DFT results

When the (010) face of monoclinic BiSbSeTe₂ (Cm, No. 8) (d_slab = 6.4 Å) is calculated with PBE+D3, the computed band gap is 0.20 eV.
When the (001) face of Cu (d_slab = 7.1 Å) is calculated with r²SCAN+rVV10, the work function is 4.57 eV. Measurements on it find a work function of 4.6 eV (single crystal, (001) face).
When a neutral Ge-site vacancy (VGe) (site 1 of 2) in orthorhombic SnGe₂SiO₈ (Cmm2, No. 35) (supercell size: 24 atoms) is calculated with PW91, the computed widest gap near the Fermi level is 1.664 eV and the computed gap between filled and empty levels is 0.000 eV.
When a 2D sheet of monoclinic ordered ZrS₀.₅Se₁.₅ (Cm, No. 8) (1L) is calculated with revTPSS, the ionization energy is 5.84 eV.
We ran PBE on rhombohedral MgCdSn₂O₆ (R3, No. 146) and found that its computed widest gap near the Fermi level is 1.810 eV and its computed gap between filled and empty levels is 1.810 eV.
When a neutral Te-site vacancy (VTe) in rhombohedral ordered YTe₀.₅Se₀.₅ (R3̄m, No. 166) (28-site supercell, all Δμ = 0 relative to the elemental phases) is calculated with WC (remark: doubtful: it includes the strain energy of another functional's geometry), the formation energy is 3.61 eV.
We ran MACE-MPA-0 (machine-learned potential) on neutral Mo on the Ti site (MoTi) in hexagonal TiMoS₄ (P6̄m2, No. 187) (24-site supercell, all Δμ = 0 relative to the elemental phases) (remark: doubtful: it includes the strain energy of another functional's geometry) and found that its formation energy is 0.39 eV.
When the (112̄0) face of rhombohedral SiC (R3̄m, No. 166) (d_slab = 10.8 Å) is calculated with HSE06 (remark: doubtful: the step to a band edge, which was taken from another method's bands, may not hold here), the electron affinity is 4.91 eV. Measurements on SiC (6H, P63mc) find an electron affinity of 3.3 eV.
When monoclinic MoReS₄ (Pm, No. 6) is calculated with PBE+D3(BJ), the lattice constant a is 5.459 Å, the lattice constant b is 3.113 Å, the lattice constant c is 6.279 Å, the density is 6.669 g/cm³, the mean distance to the nearest neighbour is 2.385 Å and the β of the conventional cell is 106.7 °.
We ran PBE on beta-Ga₂O₃ and found that its lattice constant a is 12.46 Å, its lattice constant b is 3.083 Å and its lattice constant c is 5.877 Å. When it is measured, a = 12.214, b = 3.037, c = 5.798 Å (beta (monoclinic), on the paper's own axes).
When a neutral Ti-site vacancy (VTi) (3-fold site) in rhombohedral Ti₈C₅ (R3̄m, No. 166) (supercell size: 26 atoms) is calculated with r2SCAN, the mean outward shift of the defect site's first shell of neighbours is 0.087 Å and the largest shift of a host atom is 0.087 Å.
We ran PBE on the (0001) face of rhombohedral Ni₃S₂ (R32, No. 155) (d_slab = 7.1 Å) and found that its density of states within about 0.2 eV of the Fermi level is 1.143 states/eV per atom.
When a neutral Na-site vacancy (VNa) in monoclinic NaSbO₂ (C2/c, No. 15) (supercell size: 32 atoms) is calculated with r2SCAN, the mean outward shift of the defect site's first shell of neighbours is 0.133 Å and the largest shift of a host atom is 0.303 Å.
We ran PBE on trigonal PtCu₂ (P3̄m1, No. 164) and found that its computed band gap is 0.00 eV.
We ran PW91 on rhombohedral LaOF (remark: doubtful: it includes the strain energy of another functional's geometry) and found that its formation energy is -3.95 eV per atom. As measured, it has a formation enthalpy of -1211 kJ/mol (powder, 298 K, oxide melt drop solution calorimetry).
When the (100) face of tetragonal YOCl (d_slab = 7.8 Å) is calculated with PBE0@PBE, the ionization energy is 7.66 eV.
When the (10-10) surface of CoAg (R-3m) (3.9 Å film) is calculated with LDA, the magnetic moment is 0.93 μB per atom.
We ran PBEsol on the (100) face of monoclinic NiPdSi₂ (P2₁, No. 4) (d_slab = 9.0 Å) and found that its surface energy is 1.14 J/m².
When Sn substituting for Si in MnP-type NiSi (Pnma) (1 in 16) is calculated with PBE, the mean distance from the doped site to its 8 nearest neighbours is 2.589 Å and the change in volume per atom is 2.610 %.
When trigonal SnSi₂Ge₃ (P3m1, No. 156) is calculated with PBEsol (remark: without LO-TO splitting), the highest zone-center phonon is 389 cm⁻¹.
We ran SevenNet-l3i5 (machine-learned potential) on monoclinic MnFe₆ (C2/m, No. 12) and found that its formation energy is -0.04 eV per atom.
When orthorhombic Mg₃Ni₁₈Pt₂B₆ (Fmm2, No. 42) (middle pair) is calculated with PET-OMat-S (machine-learned potential), the interaction energy of the pair (negative for attraction) is -0.085 eV.
When vanadium-site Sc (Sc(V)) in hexagonal MoVS₄ (P6̄m2, No. 187) (substituted fraction x = 1/4) is calculated with PBE+D3(BJ), the substitution energy is -0.14 eV.
When the (100) face of monoclinic CdZn₂O₃ (C2, No. 5) (d_slab = 10.2 Å) is calculated with MACE-MPA-0 (machine-learned potential), the surface energy is 0.79 J/m².
When Cs-site Sr (SrCs) in rhombohedral CsCdF₃ (R3̄m, No. 166) (at a (111) biaxial strain of +3% (ordered structure's axes), site fraction 1/8) is calculated with HSE06, the computed widest gap near the Fermi level is 4.613 eV, the computed gap between filled and empty levels is 0.000 eV, the net spin moment of the cell is 1 μB and the largest spin moment on one atom is 0.053 μB.
We ran HSE06@PBE on rhombohedral ordered ZnS₀.₅Te₀.₅ (R3m, No. 160) and found that its computed band gap is 1.06 eV. Experiment gives ZnS0.5Te0.5 (alloy) a band gap of 2.36 eV.
We ran PBEsol on the (101) surface of Ir2Cu (I4/mcm) (5.3 Å film) and found that its surface energy is 1.88 J/m².
We ran PW91 on Zr substituting for Hf in HfNbC2 (P4/mmm) (1 in 8) (remark: doubtful: it includes the strain energy of another functional's geometry) and found that its substitution energy is 0.08 eV.
When La substituting for Sr in Sr (Fm-3m) (6.25% La) is calculated with PBE, the lattice constant a is 5.975 Å, the mean distance from the doped site to its 12 nearest neighbours is 4.168 Å and the change in volume per atom is -2.012 %.
We ran PBE on N-site O (ON) in tetragonal Hf₄C₃N (P4/mmm, No. 123) (doped at 1 in 4, biaxially strained by +1.6% in the (001) plane) and found that its density of states within about 0.4 eV of the Fermi level is 0.193 states/eV per atom.
We ran PBE on Ca6AsNSb2 (Fm-3m) and found that its hole mass (harmonic mean over directions) is 0.163 m_e.
We ran PBE on Hg-site Au (AuHg) in a sheet of HgSO₄ (substituted fraction x = 1/4) and found that its lattice constant a is 5.381 Å, its lattice constant b is 6.384 Å, its height between the outermost atoms is 3.815 Å, its mean distance from the doped site to its 4 nearest neighbours is 2.326 Å and its change in area per atom is 1.945 %.